Calculated properties

compound & experimental value & functional & energy of formation [eV/atom] \\
\hline
rocksalt boron phosphide & BP (F-43m): formation enthalpy = -115.5 kJ/mol (298 K, fluorine combustion calorimetry) & WC & 0.57 \\